Computed values

At the PBEsol level, Ca3Hf3Si2C2 (P-4m2) shows a volume of 18.9 Å³/atom.
At the mBJ level, jadeite (NaAlSi2O6) (C2/c) (remark: doubtful) shows a hole mass (harmonic mean over directions) of 3.663 m_e.
At the GFN1-xTB (tight binding) level, W4S7Se (Pm) (-0.5% uniaxial strain along [010]) shows a volume of 17.2 Å³/atom.
At the SevenNet-0 (machine-learned potential) level, Sn5Si3 (P1) (biaxial ε∥ = -0.8%, (001) plane) shows an energy relative to the unstrained cell of 0.658 meV/atom and a mean in-plane stress, positive in tension of -0.474 GPa.
At the PBE level, CaCoOS (Cmcm) shows a magnetic moment of 0.70 μB/atom.
At the PBE+D3(BJ) level, a two-dimensional (2D) nanosheet of bismuth trisulfide shows an electron affinity of 5.27 eV.
According to HSE06@PBE, Al7Ga2P3As6 (Cm) has a calculated smallest direct gap of 2.515 eV.
According to SevenNet-l3i5 (machine-learned potential), fluorite-type cobalt disilicide (Fm-3m) (biaxial ε∥ = -1%, (111) plane) has a volume of 12.8 Å³/atom. In the lab, unstrained CoSi2 (Fm-3m) shows a volume of 12.87 Å³/atom (diffraction).
At the PET-OMAD-S (machine-learned potential) level, Ti5Te2Se2 (C2/m) (biaxial ε∥ = -1.2%, (100) plane) shows a volume of 18.6 Å³/atom.
At the LDA (VWN) level, HfTiVN3 (C2) shows a density of states within about 0.4 eV of the Fermi level of 0.571 states/eV per atom and a largest spin moment on one atom of 0.000 μB.
At the PBE+D3(BJ) level, B2NP (Cm) shows a formation energy of -0.40 eV/atom.
At the PBE level, Mn6GaBi (P-6m2) shows a volume of 13.6 Å³/atom.
According to HSE06@PBE, wurtzite AlSb (P63mc) (+1.5% biaxial strain in the (0001) plane) has a calculated smallest direct gap of 1.395 eV. In the lab, unstrained AlSb (F-43m) shows a smallest direct gap of 2.22 eV.
At the r2SCAN level, Sr2ScNbO6 (P4/mmm) (remark: doubtful) shows an electron effective mass of 0.46 m_e.
According to PW91, a two-dimensional (2D) nanosheet of InGaS2 (biaxial in-plane strain ε = -3%) (remark: doubtful) has an ionization potential of 6.39 eV.
At the PBE0 level, LaTeCl (P4/nmm) (ε = -3.6% along [110], all other strain components zero) shows a calculated smallest direct gap of 1.646 eV.